Calculations on Pb_{In} in Ba2InReO6 (Fm-3m) (1/4 substitution) with MS-PBEl (remark: doubtful: it includes the strain energy of another functional's geometry) yield a substitution energy of 1.62 eV. Calculations on Cd_{In} (site 1 of 2) in KInCl3 (R3) (1/8 substitution) with DFT-HSE06 yield a calculated widest gap near the Fermi level of 1.910 eV and a calculated gap between filled and empty levels of 0.000 eV. With MACE-MPA-0 (machine-learned potential), we obtain for Na2MgCoF6 (R3) a volume of 12.4 Å³ per atom. Calculations on the (110) facet of TaRu2Fe (Fm-3m) (t_film = 8.6 Å) with DFT (LDA) (remark: doubtful: it includes the strain energy of another functional's geometry) yield a surface energy of 3.08 J/m². Calculations on Al substituting for B (7-fold site) in FeB4 (P63/mmc) (1 in 32) with DFT-HSE06 (remark: doubtful) yield a substitution energy of 1.76 eV. Calculations on neutral Va_{Se} (site 2 of 2) in InAlSe2 (R3m) (periodic cell with 28 atoms) with DFT-PBEsol yield a mean outward shift of the defect site's first shell of neighbours of 0.252 Å and a largest shift of a host atom of 0.372 Å. With PET-OMat-S (machine-learned potential), we obtain for neutral Va_{S} (site 5 of 10) in Hf3ZrTaS10 (P3m1) (45-atom supercell, referenced to the pure elements) (remark: doubtful: it includes the strain energy of another functional's geometry) a defect formation energy of 2.80 eV. With DFT-HSE06, we obtain for Hf_{Mg} in B3 MgTe (1/16 substitution) a calculated widest gap near the Fermi level of 2.489 eV, a calculated gap between filled and empty levels of 0.752 eV, a net spin moment of the cell of 2 μB and a largest spin moment on one atom of 1.150 μB. As measured, undoped MgTe (F-43m) has a band gap of 3.6 eV.